DFT results

formula & symmetry & system & method & remark & result & measured \\
\hline
AuPt & P4/mmm & - & PBEsol & - & density 20.47 g/cm³; mean distance to the nearest neighbour 2.801 Å; mean distance from Pt to its 12 nearest neighbours 2.823 Å; mean distance from Au to its 12 nearest neighbours 2.823 Å & - \\
LaFe2Ge2 & I4/mmm & (101) surface, 3.8 Å film & PBE & doubtful & mean distance to the nearest neighbour 2.432 Å; distance between the film's outermost nuclei 3.351 Å; shortest distance between two atoms 2.352 Å & - \\
MoSSe & P-6m2 & v_Se^× defect, simulation box of 24 atoms & r²SCAN+D3(BJ) & - & mean outward shift of the defect site's first shell of neighbours -0.050 Å; largest shift of a host atom 0.062 Å & - \\
MoTaN & P4/nmm & - & r2SCAN & - & lattice constant a 3.081 Å; lattice constant c 7.829 Å & a = 3.081, c = 7.8 Å (diffraction) \\
Mg6As2BiSb & Fmm2 & - & PBE & - & formation energy -0.4 eV/atom & - \\
AlGa2PSb2 & P3m1 & - & PET-OMAD-S (machine-learned potential) & - & shear modulus (Hill average) 28.88 GPa; Young's modulus (Hill average) 73.94 GPa; elastic constant C11 97.13 GPa; elastic constant C12 36.24 GPa; elastic constant C13 30.99 GPa; elastic constant C33 115.0 GPa & - \\
Ca2CdGe & Fmmm & Hf substituting for Ca (14-fold site), 25% Hf & r2SCAN & doubtful: the average over energy may be far from the value at the Fermi level itself, and can even change the other way & density of states within about 0.4 eV of the Fermi level 0.396 states/eV per atom & - \\
ordered Hf0.5Zr0.5O2 & P2_1 & O_i^× defect, simulation box of 24 atoms & r²SCAN+rVV10 & - & theoretical widest gap near the Fermi level 4.021 eV; theoretical gap between filled and empty levels 4.021 eV & - \\